First-principles data

We ran LDA on ordered Al0.5In0.5Sb (space group P-4m2, tetragonal) (+1.5% uniaxial strain along [001]) and found that its calculated smallest direct gap is 0.487 eV. We ran PET-OMAD-S (machine-learned potential) on hcp osmium and found that its volume is 13.9 Å³/atom. In the lab, Os (P63/mmc) shows a volume of 13.99 Å³/atom (diffraction). When ordered In0.5Al0.5N (space group Pna2_1, orthorhombic) is calculated with PBEsol+D3(BJ) (remark: doubtful: it includes the strain energy of another functional's geometry), the formation energy is -0.94 eV/atom. We ran PET-OMAD-S+D3(BJ) (machine-learned potential) on Li3N (space group P6/mmm) (+0.5% biaxial strain in the (0001) plane) and found that its volume is 10.3 Å³/atom. When unstrained Li3N (P6/mmm) is measured, the volume is 11.36 Å³/atom (diffraction). When Sr3ReCrO7 (space group I4mm, tetragonal) is calculated with PBE+U, the net magnetic moment is 0.00 μB/atom. When ordered Mg0.25Zn0.75O (space group P3m1, trigonal) is calculated with PBE0@PBE, the calculated band gap is 3.74 eV. When Mg0.25Zn0.75O (alloy, P63mc) is measured, the band gap is 3.83 eV (film, optical absorption). When Ga2AlBN4 (space group Cm) is calculated with PBE, the hole mass (harmonic mean over directions) is 0.642 m_e. When defect chalcopyrite zinc indium selenide (+1% biaxial strain in the (001) plane) is calculated with PET-OMAD-S (machine-learned potential), the lowest optical phonon at the zone centre (negative if imaginary) is 66.75 cm⁻¹.